Ba3NiTa2O9 (P-3m1): theory against experiment

Lattice constant a. Calculations give 5.754 Å with HSE06, 5.757 Å with r²SCAN, 5.748 Å with r2SCANh, 5.764 Å with revPBE+D3, 5.813 Å with PBE+U, 5.736 Å with r2SCAN0, 5.817 Å with B3LYP, 5.715 Å with PBEsol, 5.657 Å with LDA, 5.84 Å with revPBE, 5.797 Å with PBE, 5.7 Å with HSEsol, 5.746 Å with r2SCAN+D4 and 5.754 Å with PBE0. In the lab it is 5.755 Å (1:2 ordered hexagonal perovskite) and 5.755 Å (diffraction).

Volume. Calculations give 14.27 Å³/atom with RPBE, 13.53 Å³/atom with PBE0, 12.87 Å³/atom with LDA, 13.56 Å³/atom with r²SCAN, 13.84 Å³/atom with PBE, 13.61 Å³/atom with revPBE+D3, 13.54 Å³/atom with HSE06, 13.43 Å³/atom with r2SCAN+D3, 13.48 Å³/atom with r2SCAN+D4, 13.26 Å³/atom with PBEsol, 13.41 Å³/atom with r2SCAN+rVV10, 13.95 Å³/atom with PBE+U, 14.37 Å³/atom with BLYP and 13.98 Å³/atom with B3LYP. Measurements give 13.53 Å³/atom (diffraction).